Cs2AuF in R-3m was studied in WC, where its mean atomic volume equals 33.8 Å^3/atom. Sc2S2Se in Immm (-1% uniaxial strain along [001]) was studied in GGA-PBEsol, where its mean atomic volume equals 21.8 Å^3/atom. Within SevenNet-l3i5 (machine-learned potential), Ti6W3NiPd2 in Immm is found to have a mean atomic volume of 15.4 Å^3/atom. In3AlAs4 in R3m was studied in PET-OMat-S+D3(BJ) (machine-learned potential), where its mean atomic volume equals 27.0 Å^3/atom. Na2BrI in R-3m was studied in HSE06 hybrid DFT, where its mean atomic volume equals 30.4 Å^3/atom. Within r2SCAN meta-GGA, Pb2SnMgSe4 in Pm is found to have a mean atomic volume of 31.8 Å^3/atom. Within SevenNet-0 (machine-learned potential), TaTi3V2Cu2 in Pmm2 is found to have a mean atomic volume of 14.9 Å^3/atom. Within HSE06 hybrid DFT, K3Ta2BiO9 in P-3m1 (+0.75% biaxial strain in the (0001) plane) is found to have a mean atomic volume of 13.2 Å^3/atom. Within GGA-PBEsol, RbAgF5 in C2/m (remark: doubtful: two programs disagree under PBEsol) is found to have a mean atomic volume of 16.5 Å^3/atom. TiAl5 in R-3c was studied in DFT-LDA, where its mean atomic volume equals 15.6 Å^3/atom. Mg2SeTe in I-42d was studied in PET-MAD-S 1.6 (machine-learned potential), where its mean atomic volume equals 29.8 Å^3/atom. NaTlS in P3m1 was studied in MACE-MPA-0 (machine-learned potential), where its mean atomic volume equals 28.7 Å^3/atom. GaInAsSb in P3m1 was studied in r2SCAN+D4, where its mean atomic volume equals 28.4 Å^3/atom. Within SevenNet-0 (machine-learned potential), Cs3OI in Pm-3m is found to have a mean atomic volume of 41.6 Å^3/atom. SnGe4 in R3m (-1.6% uniaxial strain along [0001]) was studied in r2SCAN meta-GGA, where its mean atomic volume equals 25.0 Å^3/atom. Within PET-OMAD-S (machine-learned potential), TaW2B6 in R-3m (-1% uniaxial strain along [11-20]) is found to have a mean atomic volume of 8.8 Å^3/atom. B2 VRu (+4.5% uniaxial strain along [111]) was studied in GGA-PBEsol, where its mean atomic volume equals 13.3 Å^3/atom. Experimentally, unstrained VRu (Pm-3m) has a volume of 13.37 Å³/atom (diffraction). Within PET-OMAD-S (machine-learned potential), Cd3Mg2Te5 in I-4m2 is found to have a mean atomic volume of 33.9 Å^3/atom. ScCu3 in P63/mmc was studied in GGA-PBEsol, where its mean atomic volume equals 13.9 Å^3/atom. Al2PSb in R3m (at 1 GPa) was studied in GGA-PBEsol, where its mean atomic volume equals 24.2 Å^3/atom. GaB2As3 in P3m1 was studied in HSE06 hybrid DFT, where its mean atomic volume equals 16.5 Å^3/atom. BeCd4Se3Te2 in Imm2 (at 2 GPa) was studied in PET-OMat-S (machine-learned potential), where its mean atomic volume equals 28.3 Å^3/atom. Within GGA-PBEsol, Mg4ZnSe5 in R3m (+3% uniaxial strain along [1-100]) is found to have a mean atomic volume of 25.6 Å^3/atom. Within GGA-PBEsol, PbO2 (lead dioxide) in Pnnm is found to have a mean atomic volume of 14.2 Å^3/atom. As measured, PbO2 (P42/mnm) has a volume of 13.88 Å³/atom (diffraction).